ordered Zn₀.₅Hg₀.₅Br₂, 2D slab, both in-plane lattice constants changed by +2.4%; PBE+D4; ionization energy: 6.91 eV
tetragonal MnFe₂Ni₉ (P4/mmm), (001) biaxial strain, ε = +1.6%; DFT-PBEsol; atomic volume: 10.8 Å^3/atom
fluorite-type NiSi₂, uniaxial [111] strain of +2%, laterally clamped; DFT (LDA) (remark: without LO-TO splitting); highest-frequency Γ mode without LO–TO splitting: 335 cm^-1
GeSc2Te4 (I-4m2); AM05 (remark: doubtful: it includes the strain energy of another functional's geometry); ΔHf: -0.81 eV/atom
monoclinic AlIn₂Ga₃As₆ (Cm); DFT-PBEsol; a: 7.103 Å; b-axis lattice constant: 12.30 Å; c-axis lattice parameter: 7.119 Å; ρ_calc: 5.180 g/cm^3; mean nearest-neighbour (NN) spacing: 2.476 Å; ∠(a, c) of the conventional cell: 109.4 °
hexagonal TiCu (P6̄m2), P = 7.5 GPa; DFT-PBEsol; near-Fermi-level density of states (DOS, window half-width ≈ 0.2 eV): 0.973 states/eV per atom; mean Fermi velocity ⟨vF⟩: 3.142 10⁵ m/s
tetragonal MgTiCo₆C₂ (P4/mmm), under uniaxial strain of -1% in the [100] direction; DFT-PBEsol (remark: doubtful: the average over energy may be far from the value at the Fermi level itself, and can even change the other way); near-Fermi-level density of states (DOS, window half-width ≈ 0.2 eV): 0.442 states/eV per atom
orthorhombic SnGeSi₄ (Imm2), (001) biaxial strain, ε = -2.25%; DFT-PBEsol; longest Sn–neighbour distance in the first coordination sphere: 2.533 Å; (001) out-of-plane strain: 1.830 %
trigonal CoMnNi (P3m1); SevenNet-0 (machine-learned potential); bulk elastic modulus: 215 GPa
β-FeP₄, (001) biaxial strain, ε = -4.5%; DFT-PBEsol; atomic volume: 13.1 Å^3/atom; vs observed: unstrained FeP4 (C2/c): volume 14.55 Å³/atom (diffraction)
orthorhombic Ga₂AlAs₃ (Imm2), under uniaxial strain of +1.6% in the [010] direction; DFT-PBEsol; theoretical lowest direct band-gap energy E_dir: 0.763 eV
tetragonal YSc₂InN₄ (I4/mmm); revPBE; me*: 0.33 m0
EuCu10P4 (C2/m); PBE+U; ΔHf: -0.25 eV/atom
monoclinic Pt₇Cu₃ (C2); EAM (force field); atomic volume: 13.8 Å^3/atom
hcp Co (P63/mmc); DFT-r2SCAN; mean Fermi velocity ⟨vF⟩: 3.856 10⁵ m/s; spin polarization P close to the Fermi level: -70.10 %; largest on-site spin moment: 1.820 μB; vs observed: ordered moment 1.71 μB (powder, for Co)
AuRuV2O7 (C2); PET-OMat-S (machine-learned potential); atomic volume: 13.4 Å^3/atom
trigonal Cd₃MgS₂Se₂ (P3m1); SCAN; hole conductivity effective mass (directional harmonic mean): 0.430 m0
cubic CsPbF₃; PET-MAD-S 1.6 (machine-learned potential); atomic volume: 22.5 Å^3/atom; vs observed: volume 22.12 Å³/atom (diffraction)
trigonal Zn₅HgS₃Te₃ (P3m1); PET-MAD-S 1.6 (machine-learned potential); Hill-averaged shear modulus GH: 24.53 GPa; VRH Young's modulus: 64.12 GPa; second-order elastic constant C11: 88.33 GPa; second-order elastic constant C12: 40.18 GPa; second-order elastic constant C13: 33.28 GPa; second-order elastic constant C33: 109.2 GPa
rhombohedral Sb; SCAN; atomic volume: 30.0 Å^3/atom; vs observed: volume 30.14 Å³/atom (diffraction)
Bi3AsSe6, sheet, +4.8% uniaxial strain along a shortest lattice vector; DFT-PBE; a: 4.278 Å; b-axis lattice constant: 7.037 Å; mean nearest-neighbour (NN) spacing: 2.802 Å; thickness t measured between outermost atomic centres: 6.883 Å; minimum first-shell coordination distance d_min of As: 2.482 Å; longest As–neighbour distance in the first coordination sphere: 3.175 Å
monoclinic La₃ScO₆ (Cm); DFT (LDA); atomic volume: 14.7 Å^3/atom
hexagonal ordered Ge₁.₅Si₁.₅N₄ (P6̄), under uniaxial strain of -3% in the [112̄0] direction; PET-MAD-S 1.6+D3(BJ) (machine-learned potential); atomic volume: 11.1 Å^3/atom
tetragonal ordered Sc₀.₅In₀.₅N (P4/mmm), under uniaxial strain of +2.4% in the [110] direction; DFT-r2SCAN; atomic volume: 12.2 Å^3/atom